| Crystal | Space group | System | Method | Remark | Result | expt. |
|---|---|---|---|---|---|---|
| WMo2Se6 | #187 | -3% biaxial strain in the (0001) plane | HSE06+D3 | - | calculated minimum direct band gap 2.255 eV; direction-averaged hole mass mh (harmonic mean) 0.673 mₑ; E_strain 29.77 meV/atom; average in-plane normal stress (+ tensile, − compressive) -7.956 GPa | - |
| Tl2TiFCl4 | #123 | - | r²SCAN | - | calculated electronic band gap 0.46 eV | - |
| RuAg2CuO4 | #10 | - | r²SCAN | - | theoretical density 7.314 g/cm³; mean nearest-neighbour (NN) spacing 2.018 Å; lattice parameter along the a axis 5.505 Å; b 2.930 Å; c-axis lattice parameter 6.649 Å; cell angle beta (conventional cell) 109.8 deg | - |
| SrLa2SnO6 | #148 | - | MACE-MPA-0 (machine-learned potential) | - | B0 81 GPa | - |
| NaCN | #9 | at 0.5 GPa | DD-r2SCANH | - | calculated electronic band gap 9.68 eV | - |
| velikite (Cu2HgSnS4) | - | at 2 GPa | r²SCAN | doubtful: the gap is so narrow that the bands may be crossed or inverted | calculated electronic band gap 0.04 eV | Cu2HgSnS4 (I-42m) at ambient pressure: optical gap 0.9 eV (at an unstated temperature) |
| C8H16N2O8S2 | #2 | at 2 GPa | r2SCAN+D3(BJ) | - | minimum optical phonon frequency ω_min at the Γ point (imaginary modes negative) 47.66 1/cm | - |
| B4NP2As | #156 | - | HSE06 | - | calculated minimum direct band gap 0.928 eV | - |
| MoCoPt2 | #25 | spins parallel | WC | - | magnetization M 0.49 μ_B/atom | - |
| Co2CuAl | P4/mmm | - | LDA | - | magnetization M 0.51 μ_B/atom | - |
| SiCl4 | #217 | - | rev-vdW-DF2 | - | calculated minimum direct band gap 5.670 eV | - |
| CrMoO6 | #123 | at 7.5 GPa | PBEsol | - | volume 12.2 Å³ per atom | - |
| MgCu2HfTe4 | #121 | - | rSCAN | doubtful: it includes the strain energy of another functional's geometry | enthalpy of formation -0.53 eV/atom | - |
| MnTe2 | #12 | - | HSE06 | doubtful: it includes the strain energy of another functional's geometry | enthalpy of formation -0.31 eV/atom | MnTe2 (Pa-3): formation enthalpy -125 kJ/mol (at 298 K, from electromotive forces at 300–450 K) |
| NbAg3 | Fm-3m | - | PBEsol | - | enthalpy of formation 0.32 eV/atom | - |
| MnFe5Ga4 | P4/mmm | - | PBEsol | - | density of states N(E) averaged over approximately EF ± 0.2 eV 1.160 states/eV per atom; spin polarization near EF -21.30 %; largest local spin magnetic moment μ_spin 2.002 μ_B | - |